Au₂PbS₃ (Cc)
functional: DFT (PBE)
shortest Au–X distance (X in the first shell): 2.295 Å
distance from gold to the furthest atom in its first coordination sphere: 2.313 Å

InP, uniaxial [111] strain of -2%
functional: r2SCAN+rVV10
conduction-band effective mass: 0.08 m0
experiment: unstrained InP (zincblende, F-43m): electron mass 0.077 m_e (300 K)

ZrO₂ (P4₂/nmc), uniaxial [110] strain of +3%
functional: PET-MAD-S 1.6 (machine-learned potential)
ΔE vs. the undeformed cell: 12.76 meV atom⁻¹
uniaxial normal stress (compression negative): 11.97 GPa

BaZrTe₃ (P6₃/mmc)
functional: PW91
remark: doubtful: it includes the strain energy of another functional's geometry
formation enthalpy: -1.2 eV per atom

FeNiB (Fmmm), uniaxial [001] strain of -1.5%
functional: DFT (PBE)
average DOS within approximately ±0.2 eV of the Fermi level: 0.763 states/eV per atom
near-EF spin polarization: -16.63 %
largest single-site spin moment (m_max): 1.717 Bohr magnetons

TaReS₂Te₂ (P3m1), (0001)-plane biaxial strain: +0.75%
functional: r2SCAN+rVV10
theoretical band gap: 0.0 eV

Cu
functional: TPSS
average volume per atom: 12 A^3/atom
experiment: volume 11.83 Å³/atom (diffraction)

B₃PAs₂ (Imm2), (100)-plane biaxial strain: +2.4%
functional: rev-vdW-DF2
remark: without LO-TO splitting
highest optical phonon frequency at Γ: 710 cm-1

Na₃LiI₄ (P4̄3m)
functional: MS2
average volume per atom: 41 A^3/atom

SrAl₂ZrO₆ (R32), under an applied pressure of 4 GPa
functional: DFT (PBEsol)
unit-cell parameter a: 5.238 Å
c: 12.66 Å
volumetric mass density: 5.446 g cm⁻³
average nearest-neighbor distance: 1.947 Å
shortest Al–X distance (X in the first shell): 1.847 Å
distance from aluminum to the furthest atom in its first coordination sphere: 1.945 Å

Mg₂ZnSe₂Te (Immm)
functional: DFT (LDA)
formation enthalpy: -0.9 eV per atom

Hf₂TiSe₄Te₂ (P3m1), (0001)-plane biaxial strain: +1.6%
functional: r2SCAN+D3(BJ)
average volume per atom: 27 A^3/atom

Ag3SiP7 (P21/m)
functional: DFT (r2SCAN)
hole effective mass (harmonic mean over directions): 0.551 m0

Ni₂HgSi (P4/mmm), under an applied pressure of 16 GPa
functional: DFT (PBE)
remark: without LO-TO splitting
highest optical phonon frequency at Γ: 357 cm-1

YbTiWO₆ (P4mm)
functional: PET-OMat-S (machine-learned potential)
average volume per atom: 13 A^3/atom

InGaAs₂ (P3m1)
functional: DFT (PBEsol)
lowest optical phonon frequency at Γ (imaginary shown as negative): 44.43 cm-1